{"compound": "VRhPtZn", "space_group": "I-4m2", "method": "SevenNet-0 (machine-learned potential)", "V/N [Å³ per atom]": 14.2}
{"compound": "TiNiSi4", "space_group": "R-3m", "system": "+1.5% axial strain in the [11-20] direction", "method": "PET-OMat-S (machine-learned potential)", "V/N [Å³ per atom]": 14.9}
{"compound": "ScAsO4", "space_group": "Cmmm", "method": "DFT-PBEsol", "V/N [Å³ per atom]": 10.6}
{"compound": "GaGe", "space_group": "P4/nmm", "method": "DFT-PBEsol", "V/N [Å³ per atom]": 18.2}
{"compound": "Pb3Sn2S2Se3", "space_group": "R3m", "system": "under biaxial strain of -1% in the (11-20) plane", "method": "SevenNet-0 (machine-learned potential)", "V/N [Å³ per atom]": 27.7}
{"compound": "Ga5N3As2", "space_group": "R3m", "system": "under biaxial strain of +2% in the (10-10) plane", "method": "SOGGA", "V/N [Å³ per atom]": 15.7}
{"compound": "VRh3", "space_group": "Pm-3m", "system": "+0.75% uniaxial strain along [111]", "method": "rev-vdW-DF2", "V/N [Å³ per atom]": 13.6, "lab value": "unstrained VRh3 (Pm-3m): volume 13.55 Å³/atom (diffraction)"}
{"compound": "Mn3Pb", "space_group": "Fm-3m", "method": "DFT-r2SCAN", "remark": "not the ground state", "V/N [Å³ per atom]": 17.8}
{"compound": "Ag4ICl3", "space_group": "Pm-3m", "method": "DFT-r2SCAN", "V/N [Å³ per atom]": 23.3}
{"compound": "Sn4PbGeSi2", "space_group": "I-4", "method": "PET-OMat-S (machine-learned potential)", "V/N [Å³ per atom]": 31.2}
{"compound": "Tl3TeBr", "space_group": "C2/m", "system": "under biaxial strain of +1.5% in the (100) plane", "method": "SevenNet-l3i5 (machine-learned potential)", "V/N [Å³ per atom]": 38.7}
{"compound": "diyttrium carbide electride", "system": "under biaxial strain of -1.6% in the (0001) plane", "method": "DFT-HSE06", "V/N [Å³ per atom]": 22.5, "lab value": "unstrained Y2C (R-3m): volume 22.71 Å³/atom (diffraction)"}
{"compound": "Sr2AsCl", "space_group": "R-3m", "method": "DFT-PBEsol", "V/N [Å³ per atom]": 30.1}
{"compound": "SrLaAg2Ga2", "space_group": "P-3m1", "system": "+2.4% axial strain in the [11-20] direction", "method": "vdW-DF-C09", "V/N [Å³ per atom]": 24.3}
{"compound": "BaPt3Si2", "space_group": "P6/mmm", "method": "PET-OMat-S (machine-learned potential)", "V/N [Å³ per atom]": 18.9}
{"compound": "K2TiNbO6", "space_group": "Fm-3m", "method": "DFT (LDA)", "V/N [Å³ per atom]": 11.9}